Calculated properties

According to HSE06, Sc3InN4 in Pm-3m (at 3 GPa) has a calculated band gap of 1.41 eV.
At the optB86b-vdW level, Hf<sub>2</sub>Mo in No. 63 (-1% uniaxial strain along [010]) shows a calculated band gap of 0.00 eV.
According to HSE06, Ru3As2P10 in P1 has a calculated band gap of 1.86 eV.
At the HSE06 level, CdZnSSe in P63mc (on the lattice of MgZnSSe) shows a calculated band gap of 2.47 eV. As measured, Cd0.5Zn0.5S0.5Se0.5 (wurtzite, P63mc) has a band gap of 2.43 eV (film, 300 K, optical transmission).
According to WC, Pb<sub>4</sub>Bi<sub>2</sub>O in No. 139 has a calculated band gap of 0.00 eV.
At the MS-PBEl level, TaRhPt in P63/mmc (on the lattice of TaRhCo) shows a calculated band gap of 0.00 eV.
At the GGA-PBEsol level, InB<sub>5</sub>P<sub>4</sub>As<sub>2</sub> in No. 156 shows a calculated band gap of 0.00 eV.
At the HSE12s level, α-quartz GeO2 in P3121 (+1.6% uniaxial strain along [1-100], other dimensions held) shows a calculated band gap of 5.87 eV. When unstrained GeO2 (hexagonal, quartz type, P3121) is measured, the band gap is 6.6 eV.
At the GW (G0W0@r2SCAN) level, B<sub>2</sub>NP in No. 115 shows a calculated band gap of 2.33 eV.
At the LDA level, Ge in Cmcm shows a calculated band gap of 0.21 eV.
According to HSE06, BaAg2SnS4 in I222 (-2.4% uniaxial strain along [010]) has a calculated band gap of 1.38 eV. Experimentally, unstrained BaAg2SnS4 (I222) has a band gap of 1.77 eV (powder, UV-Vis-NIR diffuse reflectance).
According to SCAN, CaMg<sub>2</sub>Ag<sub>2</sub> in No. 139 (+1% biaxial strain in the (100) plane) has a calculated band gap of 0.00 eV.
According to GAM, TaRhAl in No. 74 has a calculated band gap of 0.00 eV.
According to HSE06+D3(BJ), Ti<sub>2</sub>SnS<sub>5</sub>Se in No. 156 (on the lattice of Hf2SnS5Se) has a calculated band gap of 0.82 eV.
At the LDA level, Ag<sub>2</sub>SiSe<sub>3</sub> in No. 44 shows a calculated band gap of 0.00 eV.
According to MN15-L, ilmenite-type sodium niobate has a calculated band gap of 4.79 eV. Experiment gives NaNbO3 (Pbcm) a band gap of 3.48 eV.
According to vdW-DF3-opt1, CuPt-ordered In<sub>0.5</sub>Ga<sub>0.5</sub>As in No. 160 has a calculated band gap of 0.00 eV. When In0.5Ga0.5As (alloy) is measured, the band gap is 0.8 eV (polycrystal, 100 K, direct, n = 5e16 to 2.5e18 cm-3, photoconductivity).
At the r2SCAN+rVV10 level, ordered In<sub>0.5</sub>Ga<sub>0.5</sub>P<sub>0.25</sub>Sb<sub>0.75</sub> in No. 156 (+1.6% uniaxial strain along [0001], other dimensions held) shows a calculated band gap of 0.00 eV.
According to rMS-RPBEl, Ba<sub>2</sub>Sr<sub>2</sub>Zn in No. 123 has a calculated band gap of 0.00 eV.
At the MS-PBEl level, Ru<sub>2</sub>RhNi in No. 10 shows a calculated band gap of 0.00 eV.
At the GGA-PBEsol level, Ga<sub>2</sub>AlN<sub>3</sub> in No. 186 shows a calculated band gap of 2.46 eV. Measurements on Ga2AlN3 (alloy, P63mc) find a band gap of 4.09 eV (film, photoluminescence peak).
At the LDA level, Pt<sub>2</sub>ZrS<sub>4</sub>Te<sub>2</sub> in No. 156 shows a calculated band gap of 0.00 eV.
According to DSH, YAuSe2 in C2/m has a calculated band gap of 2.78 eV.
According to r2SCAN+D4, CdAl<sub>4</sub>P<sub>4</sub>Se in No. 160 has a calculated band gap of 1.84 eV.